DFT results

Compound & Space group & Case & measured & Theory & Remark & Result \\
\hline
HfTiC (hafnium titanium carbide) & Fmmm & - & - & PBEsol & - & bulk modulus B0 190 GPa \\
VMoNi10 intermetallic & P-1 & - & - & MS2 & doubtful: it includes the strain energy of another functional's geometry & formation energy -0.05 eV/atom \\
NbAs (niobium arsenide) & I41md & [100]–[001] shear strain: +1.8% & unstrained NbAs (I41md): band gap 0 eV (a metal, no gap) & HSE06 & - & theoretical bandgap energy 0.00 eV \\
HfTiCN & P-6m2 & - & HfTiCN (alloy, Fm-3m): Poisson's ratio 0.21 (sound velocity) & PET-MAD-S 1.6 (machine-learned potential) & - & elastic stiffness constant C44 111.8 GPa; Voigt-Reuss-Hill Poisson ratio ν_VRH 0.240; vL (polycrystal) 6.702 km s⁻¹; polycrystalline shear wave velocity 3.920 km s⁻¹; Debye temperature derived from elastic moduli 582.9 K \\
K2Ca2SbBi & P4mm & - & - & SCAN & - & formation energy -0.85 eV/atom \\
rhombohedral Ni3C & - & +2% biaxial strain parallel to (10-10) & - & SG4 & - & theoretical bandgap energy 0.00 eV \\
delafossite LaCuO2 & R-3m & +1.2% biaxial strain parallel to (0001) & - & r²SCAN+D3(BJ)-ATM+SOC & - & theoretical direct band gap 2.630 eV \\
NbW5Ta2 & I4/mmm & on the lattice of NbW5Mo2 & - & LDA & - & theoretical bandgap energy 0.00 eV \\
K2SCl4IBr & I4 & - & - & PBEsol & without LO-TO splitting & ω_max(Γ) 338 cm-1 \\
Hf8Ag2CuNi & I4/mmm & - & - & MS-B86bl & - & density of states N(E) averaged over approximately EF ± 0.4 eV 0.580 states/eV per atom \\
MgCd3OTe3 & Pm & - & - & HSE06 & - & formation energy -0.72 eV/atom \\
Mg2SnO4 (magnesium tin oxide) & Cmc21 & - & - & MACE-MPA-0+D3(BJ) (machine-learned potential) & - & formation energy -2.45 eV/atom \\
Sc3CdGa2 intermetallic & P4/mmm & - & - & HSEsol & - & volume 19.2 Å³/atom \\
Ba3In2As3P & C2 & pressurized to 3 GPa & - & HSE06 & - & longest In–neighbour distance in the first coordination sphere 2.701 Å; ΔV/V0 -6.358 % \\
CdHg2S2Se & Cmc21 & - & - & Stillinger-Weber (force field) & - & arithmetic mean of the Voigt and Reuss shear moduli 26.76 GPa; Young's modulus E in the Hill approximation 70.11 GPa; Voigt-Reuss-Hill Poisson ratio ν_VRH 0.310; vL (polycrystal) 3.726 km s⁻¹; polycrystalline shear wave velocity 1.955 km s⁻¹; Debye temperature derived from elastic moduli 219.9 K \\
BaCuZnGa2 intermetallic & I-4m2 & constrained to the BaAuZnGa2 lattice & - & r2SCAN & - & density of states N(E) averaged over approximately EF ± 0.2 eV 0.588 states/eV per atom; free-carrier plasma energy averaged over all directions 4.605 eV; in-plane Drude plasma frequency 4.552 eV; Drude plasma energy ħω_p along the c axis 4.709 eV; product of resistivity and electron mean free path, averaged over directions 14.76 10⁻¹⁶ Ω m²; bulk resistivity × MFP, basal plane 13.93 10⁻¹⁶ Ω m² \\
TaRh3 intermetallic & P63/mmc & constrained to the WRh3 lattice & - & LDA & - & theoretical bandgap energy 0.00 eV \\
MoNi2Cu intermetallic & P4/mmm & - & - & PBEsol & - & volume 11.8 Å³/atom \\
NaHTe & P21/m & - & - & HSE06 & without LO-TO splitting & ω_max(Γ) 2075 cm-1 \\
cubic ScF3 & - & - & - & G0W0+BSE & - & binding energy of the lowest Q = 0 exciton 2.431 eV; optical gap (lowest bright exciton) 9.854 eV \\
TiCoSi (titanium cobalt silicide) & P4/nmm & pressurized to 15 GPa & - & PBEsol & - & volume 12.1 Å³/atom \\
CaInGaTe2S2 & P1 & - & - & PET-MAD-S 1.6 (machine-learned potential) & - & volume 29.8 Å³/atom \\
Ba3SrGe2S8 & Pm & - & - & B3LYP & - & theoretical direct band gap 3.903 eV \\
KMg4Sb3 (potassium magnesium antimonide) & R-3m & - & - & PBEsol+D3 & without LO-TO splitting & ω_max(Γ) 311 cm-1 \\
CaAgSi3 & I4mm & - & - & N12 & - & volume 17.7 Å³/atom \\
CrB-type WB & - & +2.4% uniaxial deformation along [010] & - & optB88-vdW & without LO-TO splitting & ω_max(Γ) 657 cm-1 \\
Ba2CuO3 (barium copper oxide) & Immm & -0.75% biaxial strain parallel to (001) & - & MACE-MPA-0 (machine-learned potential) & - & energy relative to the unstrained structure 0.846 meV per atom; direction-averaged in-plane stress σip (positive for tension) -1.048 GPa \\
PdCu2 intermetallic & C2/m & -1.2% uniaxial deformation along [100] & - & PBEsol & - & density of states N(E) averaged over approximately EF ± 0.2 eV 0.335 states/eV per atom; energy relative to the unstrained structure 0.465 meV per atom; σ (uniaxial, tension positive) -0.976 GPa \\
CdPbS2 (cadmium lead sulfide) & R3m & constrained to the CdHgS2 lattice & - & DD-r²SCANH & - & theoretical direct band gap 2.131 eV \\
Pd5IrAg2 & P2/m & - & - & PET-OMat-S (machine-learned potential) & - & formation energy 0.03 eV/atom \\
Zr2VGa3 intermetallic & R-3m & - & - & PBEsol & - & polycrystalline shear wave velocity 3.355 km s⁻¹; Debye temperature derived from elastic moduli 434.2 K \\
Sc6YGaO12 (scandium yttrium gallium oxide) & R-3 & - & - & HSE06 & without LO-TO splitting & ω_max(Γ) 658 cm-1 \\